Calculated properties

BaO₈P₂Si (space group C2/m, monoclinic); HSE06 hybrid DFT; calculated band gap 7.43 eV
GeIr₂Mo₂Si₃ (space group P4mm, tetragonal); r²SCAN+rVV10; formation energy -0.16 eV per atom
TeZn (space group R-3m, rhombohedral); r²SCAN+D3(BJ); volume 27.7 Å³ per atom [lab value: TeZn (F-43m): volume = 28.22 Å³/atom (diffraction)]
GeSeZn (space group P3m1, trigonal), using the HgGeSe cell parameters; mBEEF; reflectance at 589 nm 52.80 %; refractive index at 589 nm 4.677; extinction coefficient at 589 nm 2.723; refractive index at 193 nm 0.628; extinction coefficient at 193 nm 1.956
ErKO₂ (space group R-3m, rhombohedral), uniaxial ε_[0001] = +1.6%, ε_⊥ = 0; DFT (PBEsol) (remark: doubtful: the cells may be in different spin or electronic states, so their differences needn't come from the stated change); mean distance to the nearest neighbour 2.406 Å; shortest distance from K to its first shell of neighbours 2.785 Å; longest distance from K to its first shell of neighbours 2.785 Å
BiO₄Sb (space group Cmc2₁, orthorhombic); r2SCAN meta-GGA; formation energy -1.52 eV per atom
F₆InLi₂Rb (space group R-3, rhombohedral); DFT (PBEsol); formation energy -2.77 eV per atom
Se₈TaW₃ (space group P-6m2, hexagonal); r²SCAN+D3(BJ); volume 20.9 Å³ per atom